* YFeGa (P4/nmm), +2% biaxial strain in the (110) plane: DFT (PBEsol) density of states within about 0.2 eV of the Fermi level 0.829 states/eV per atom, energy relative to the unstrained cell 7.547 meV/atom, mean in-plane stress, positive in tension 3.355 GPa
* CTe2 (carbon ditelluride) (Cmce), at 3 GPa: r²SCAN+D3(BJ) lattice constant a 6.164 Å, lattice constant b 5.885 Å, lattice constant c 8.835 Å, density 5.538 g/cm³, mean distance to the nearest neighbour 1.913 Å, mean distance from the Te site to its first shell of neighbours 1.913 Å
* C4H10Se (P2_1), at 2 GPa: rVV10 (remark: without LO-TO splitting) highest zone-center phonon 3062 cm-1
* CsAuC2 (P4_2/mmc): evGW0@r²SCAN theoretical smallest direct gap 3.601 eV
* NaUSe4 (R-3m): DFT (PBEsol) lowest optical phonon at the zone centre (negative if imaginary) 46.64 cm⁻¹
* MnCoCd2 (P4/mmm): DFT (PBEsol) density 9.039 g/cm³, mean distance to the nearest neighbour 2.782 Å, lattice constant a 3.934 Å, lattice constant c 4.020 Å, mean distance from the Cd site to its 12 nearest neighbours 2.802 Å
* Ga2AlN2Sb (P6_3mc): hybrid DFT (HSE06) (remark: doubtful: it includes the strain energy of another functional's geometry) formation energy -0.3 eV/atom
* Au4Ag2Cd3 (C2/m): vdW-DF-cx (remark: doubtful) density of states within about 0.2 eV of the Fermi level 0.269 states/eV per atom
* C2Cl2FNS (P2_12_12_1), +2.4% biaxial strain in the (001) plane: HSE06+D3 electron effective mass 2.97 m_e
* C6H6N4O2 (P-1), -1.5% biaxial strain in the (001) plane: HSE06+D3 theoretical band gap 3.9 eV
* SrIr2Si2 (I4/mmm), -1.5% uniaxial strain along [100]: DFT (PBEsol) volume 17 Å³/atom
* GaSCl (P21/m): RPA@r²SCAN formation energy -1.1 eV/atom
* Sr2Ta2O7 (strontium pyrotantalate) (Cmc2_1), +3% biaxial strain in the (001) plane: DFT (r2SCAN) electron effective mass 0.83 m_e
* HfSi6C3Ge4 (R3m): SOGGA (remark: doubtful: it includes the strain energy of another functional's geometry) formation energy 0.2 eV/atom
* Ge5Se3Te2 (C2/m), at 1.5 GPa: MN15 theoretical band gap 1.5 eV
* 4Hb-tantalum disulphide, -1.5% uniaxial strain along [1-100]: r²SCAN+D3(BJ) volume 19 Å³/atom [lab value: unstrained TaS2 (Fmm2): volume = 35.06 Å³/atom (diffraction)]
* UNi5Si3 (P4/mmm): DFT (PBEsol) elastic constant C33 262.0 GPa, elastic constant C44 112.4 GPa, Poisson's ratio (Hill average) 0.324, longitudinal speed of sound in a polycrystal 5.684 km/s, transverse speed of sound in a polycrystal 2.898 km/s, elastic Debye temperature 414.7 K
* C10H6O6 (C2/c): r²SCAN+D3(BJ) (remark: without LO-TO splitting) highest zone-center phonon 3296 cm-1
* BaSrCuP2 (Cmc2_1), -1% biaxial strain in the (001) plane: DFT (PBEsol) volume 26 Å³/atom
* TiIrCu4 (F-43m): PET-OMAD-S (machine-learned potential) shear modulus (Hill average) 69.42 GPa, Young's modulus (Hill average) 186.1 GPa, elastic constant C11 303.0 GPa, elastic constant C12 139.4 GPa, elastic constant C44 62.18 GPa, Poisson's ratio (Hill average) 0.340
* Co4Ni4N (I4/mmm): DFT (r2SCAN) magnetic moment 1.0 μB/atom
* Al3In3P2N3Sb (Pmm2), -0.5% biaxial strain in the (100) plane: DFT (PBEsol) volume 18 Å³/atom
* GeSiC (Ima2), at 9 GPa: DFT (LDA) density of states within about 0.2 eV of the Fermi level 0.358 states/eV per atom
* In5NAs4 (I4/mmm): PET-OMat-S (machine-learned potential) formation energy 0.1 eV/atom